Calculated properties

Task: estimate the r²SCAN result for titanium copper boride (TiCuB) (space group Cmcm) ((001)-plane biaxial strain: -2.25%).
Answer: unit-cell parameter a 3.179 Å, cell parameter along the b axis 12.94 Å, unit cell dimension c 3.048 Å, volumetric mass density 6.474 g/cc, mean nearest-neighbour distance 2.090 Å and d_min(B–first shell) 1.766 Å

Task: estimate the r²SCAN result for MgCd3S3Se (space group P3m1) (+2.4% biaxial strain in the (0001) plane).
Answer: unit-cell parameter a 4.271 Å, unit cell dimension c 13.27 Å, volumetric mass density 4.251 g/cc, mean nearest-neighbour distance 2.560 Å, d_min(S–first shell) 2.537 Å and longest S bond length in the first coordination shell 2.574 Å

Q: What does r2SCAN+D3(BJ) give for TeSe2 (space group C2)?
A: The unit-cell parameter a is 7.646 Å, the cell parameter along the b axis is 4.274 Å, the unit cell dimension c is 5.328 Å, the volumetric mass density is 5.447 g/cc, the mean nearest-neighbour distance is 2.481 Å and the lattice angle β of the conventional cell is 91.12 deg.

Q: What does r²SCAN give for LaAuS2 (space group R-3m)?
A: The unit-cell parameter a is 4.448 Å, the unit cell dimension c is 21.77 Å, the volumetric mass density is 5.341 g/cc and the mean nearest-neighbour distance is 2.434 Å.

Q: What does r²SCAN give for sodium silver gold telluride (Na2AgAuTe2) (space group P-6m2)?
A: The unit-cell parameter a is 4.702 Å, the unit cell dimension c is 8.335 Å, the volumetric mass density is 6.307 g/cc and the mean nearest-neighbour distance is 2.949 Å.

Task: estimate the r²SCAN result for cesium gold selenide (CsAuSe3) (space group C2/c).
Answer: unit-cell parameter a 6.623 Å, cell parameter along the b axis 13.79 Å, unit cell dimension c 7.713 Å, volumetric mass density 5.710 g/cc, mean nearest-neighbour distance 2.644 Å and lattice angle β of the conventional cell 110.6 deg
Experimentally, it has a = 6.466, b = 13.75, c = 7.624 Å (single crystal, single-crystal X-ray diffraction, on the paper's own axes).

Q: What does r²SCAN give for In3GaP2As2 (space group P3m1)?
A: The unit-cell parameter a is 4.160 Å, the unit cell dimension c is 13.71 Å, the volumetric mass density is 5.059 g/cc and the mean nearest-neighbour distance is 2.526 Å.

Q: What does r²SCAN give for Al3P2As (space group Imm2) ((001)-plane biaxial strain: +0.8%)?
A: The unit-cell parameter a is 3.950 Å, the cell parameter along the b axis is 11.84 Å, the unit cell dimension c is 5.493 Å, the volumetric mass density is 2.815 g/cc, the mean nearest-neighbour distance is 2.388 Å and the d_min(Al–first shell) is 2.376 Å.